formula & space group & system & method & remark & result & measured \\
\hline
Ba4Ni6MoO16 & Fmm2 & - & PBE+U & - & formation energy from the elements -1.78 eV atom⁻¹ & - \\
CoNi3GeSi3 & Pm & - & DFT (PBE) & - & electronic DOS in a window of about ±0.2 eV centered on the Fermi energy 0.291 states/eV per atom & - \\
pre-perovskite lead titanate & I4/m & +2.25% biaxial strain parallel to (001) & PBE0 & - & calculated minimum direct energy gap 4.229 eV & - \\
Sr2HfTiO6 & I4/m & -0.5% biaxial strain in the (001) plane & SevenNet-l3i5+D3(BJ) (machine-learned potential) & - & E_strained − E_unstrained 0.608 meV/atom; average in-plane normal stress (+ tensile, − compressive) -1.506 GPa & - \\
tetragonal bismuth oxyselenide & I4/mmm & - & HSE06 hybrid DFT & - & calculated band gap 0.99 eV & - \\
InAl2N3 & Cm & +2.4% biaxial strain in the (010) plane, other dimensions held & DFT (PBE) & - & calculated minimum direct energy gap 1.403 eV & - \\
GaIn5Se6 & - & two-dimensional crystal, strained +3% along both in-plane axes & HSE06 hybrid DFT & - & calculated band gap 1.96 eV & - \\
cubic strontium selenide & Fm-3m & under +2.4% shear between [001] and [110] & r2SCAN meta-GGA & doubtful & electron band mass 0.39 m0 & - \\
copper & - & - & DFT (PBEsol) & - & average volume per atom 11.3 Å^3/atom & volume 11.50 Å³/atom (diffraction) \\
CdZnTe2 & P-4m2 & - & DFT (PBE) & - & electron band mass 0.06 m0 & - \\
HfCo6Ge6 & P6/mmm & -1.2% biaxial strain in the (0001) plane & DFT (PBE) & - & electronic DOS in a window of about ±0.4 eV centered on the Fermi energy 0.662 states/eV per atom & - \\
trigonal ordered ZnS0.5Se0.5 & P3m1 & - & HSE06@PBE & - & calculated minimum direct energy gap 2.777 eV & - \\
bismuth telluride & - & two-dimensional crystal & DFT (PBE) & - & conduction band minimum below the vacuum level 4.50 eV & - \\
monoclinic Ni3CoAg4O8 & C2/m & - & PBE+U & - & average volume per atom 11.0 Å^3/atom & - \\
Ni2Al & P-3m1 & - & DFT-LDA & - & electronic DOS in a window of about ±0.2 eV centered on the Fermi energy 0.516 states/eV per atom & - \\
orthorhombic Ti2Pb4Sb2O13 & Imm2 & +0.75% biaxial strain parallel to (100) & PET-OMat-S (machine-learned potential) & - & average volume per atom 14.1 Å^3/atom & - \\
pyrite-type RuS2 & Pa-3 & at 3 GPa & B3LYP & - & calculated minimum direct energy gap 2.639 eV & RuS2 (Pa-3) at ambient pressure: smallest direct gap 1.85 eV \\
tetragonal ordered NaAuTe0.5Se0.5 & P4mm & at a pressure of 1 GPa & DFT (PBEsol) & without LO-TO splitting & highest Γ-point phonon frequency 181 cm⁻¹ & - \\
orthorhombic ordered Hf0.25Zr0.25Ti0.5O2 & Pmm2 & at a pressure of 2.5 GPa & TPSS & - & calculated minimum direct energy gap 2.410 eV & - \\
rhombohedral aluminum antimonide & R-3m & at a pressure of 2 GPa & PET-OMAD-S (machine-learned potential) & - & average volume per atom 21.5 Å^3/atom & AlSb (F-43m) at ambient pressure: volume 28.86 Å³/atom (diffraction) \\
Cd2NbC2 & Imm2 & - & DFT (PBEsol) & - & calculated band gap 0.00 eV & - \\
indium(III) selenide & - & two-dimensional crystal & DFT (PBEsol) & - & conduction band minimum below the vacuum level 5.76 eV & - \\
VNbSe4 & - & sheet & DFT (PBE) & doubtful & conduction band minimum below the vacuum level 5.48 eV & - \\
InTe & - & sheet, on the lattice of InSe & DFT (PBEsol) & - & mean nearest-neighbour (NN) spacing 2.775 Å; vertical distance between the top and bottom atoms 3.900 Å; average Te-site bond length (3 nearest neighbors) 2.837 Å & - \\
rhombohedral ordered ScIn0.5Ga0.5O3 & R3 & R3 atomic arrangement with 75% mixed pairs & MACE-MPA-0 (machine-learned potential) & - & average volume per atom 11.8 Å^3/atom & - \\
alpha-quartz GeO2 & P3221 & - & rigid-ion Morse (force field) & - & average volume per atom 16.6 Å^3/atom & volume 13.53 Å³/atom (diffraction) \\
H2CoO2 & P-3m1 & +1.6% biaxial strain in the (0001) plane & r2SCAN+rVV10 & - & strain along the (0001) plane normal -1.343 % & - \\
orthorhombic ordered Sc0.5Al0.5N & Pna21 & -0.75% biaxial strain parallel to (100) & DFT (PBEsol) & doubtful & c lattice constant 4.753 Å & - \\
trigonal Hf3CN2 & P-3m1 & ε_[0001] = +1%, uniaxial & DFT-LDA & - & average volume per atom 11.5 Å^3/atom & - \\
hexagonal zirconium nitride & P63/mmc & ε_[0001] = +0.5%, uniaxial & DFT-LDA & - & electronic DOS in a window of about ±0.2 eV centered on the Fermi energy 0.269 states/eV per atom & - \\
Fe2P-type Pt2Ge & - & ε_[1-100] = +1.5%, uniaxial & DFT (PBEsol) & - & a 6.850 Å; c lattice constant 3.408 Å; ρ_calc 16.82 g/cm³; mean nearest-neighbour (NN) spacing 2.486 Å; minimum first-shell distance around Pt 2.433 Å; longest Pt–neighbour distance in the first coordination sphere 2.883 Å & unstrained Pt2Ge (Fe2P type, P-62m): a = 6.683, c = 3.527 Å \\
rhombohedral ordered InP0.5Sb0.5 & R-3m & - & r2SCAN+rVV10 & - & electronic DOS in a window of about ±0.2 eV centered on the Fermi energy 0.454 states/eV per atom; avg. Fermi velocity v_F 8.028 10⁵ m/s & - \\